First-principles data

## Se3 Sr4 Te1 (space group P4/mmm, tetragonal)
HSE06 hybrid DFT results
density: 4.549 g/cc
average distance from each atom to its closest neighbor: 3.135 Å
unit cell dimension a: 4.523 Å
unit cell dimension c: 12.76 Å
average Te-site bond length (6 nearest neighbors): 3.231 Å

## Na4HgP2 (space group R-3m)
DFT-LDA results
theoretical band gap: 0.79 eV

## Ni1 Pd3 (space group Cmmm, orthorhombic)
RPA@PBEsol results
remark: doubtful: it includes the strain energy of another functional's geometry
heat of formation: -0.01 eV/atom

## Fe1 In5 Rh4 (space group P4/mmm, tetragonal)
r2SCAN meta-GGA results
electronic DOS in a window of about ±0.2 eV centered on the Fermi energy: 0.413 states/eV per atom
spin polarization ratio near the Fermi energy: -17.77 %
maximum spin magnetic moment on a single atom: 2.601 μ_B

## Ti3 W5 (space group Im-3m, cubic)
MACE-MPA-0 (machine-learned potential) results
lowest q = 0 optical phonon frequency ν_opt (minus sign if imaginary): 110.8 1/cm

## Si4 Ta1 Ti1 (space group P2/c, monoclinic), -0.75% biaxial strain parallel to (100)
r2SCAN meta-GGA results
volume: 14.0 Å3/atom

## HT-TiPtGe (space group Pnma, orthorhombic), -1.5% biaxial strain parallel to (001)
DFT (PBEsol) results
remark: doubtful: the average over energy may be far from the value at the Fermi level itself, and can even change the other way
electronic DOS in a window of about ±0.4 eV centered on the Fermi energy: 0.446 states/eV per atom

## Co4RhNiAl6 (space group Imm2), -1% uniaxial strain along [001]
HSE12s results
theoretical band gap: 0.00 eV

## C10H4Br2N4S4 (space group P2_1/c, monoclinic), P = 2 GPa
HSE06+D3(BJ) results
theoretical band gap: 1.90 eV

## gallium niobate (space group P1, triclinic), ordered P1 structure with 62% unlike-atom pairs
MACE-MPA-0 (machine-learned potential) results
volume: 13.1 Å3/atom
experimental value: GaNbO4 (C2): volume = 12.59 Å³/atom (diffraction)

## Ag1 Au2 In2 Sn1 (space group R3m, rhombohedral), -2.4% biaxial strain parallel to (0001)
r2SCAN meta-GGA results
volume: 22.7 Å3/atom

## naphthalene (C10H8), P = 1 GPa
rVV10 results
remark: without LO-TO splitting
top zone-centre optical mode: 3124 1/cm

## MgInSnSb (space group P4mm), +1.5% uniaxial strain along [001]
r2SCAN meta-GGA results
average transverse strain: -0.597 %

## C12H6N2O2S2 (space group P21/c), at 2 GPa
rVV10 results
remark: doubtful: the cell isn't fully relaxed
direction-averaged hole mass m_h (harmonic mean): 4.674 mₑ

## GaAlPAs (space group P3m1), +3% biaxial strain in the (0001) plane, other dimensions held
QSGW results
theoretical minimum direct band gap: 2.053 eV

## Ag6 Au2 Mn1 (space group P-1, triclinic)
r2SCAN meta-GGA results
volume: 17.2 Å3/atom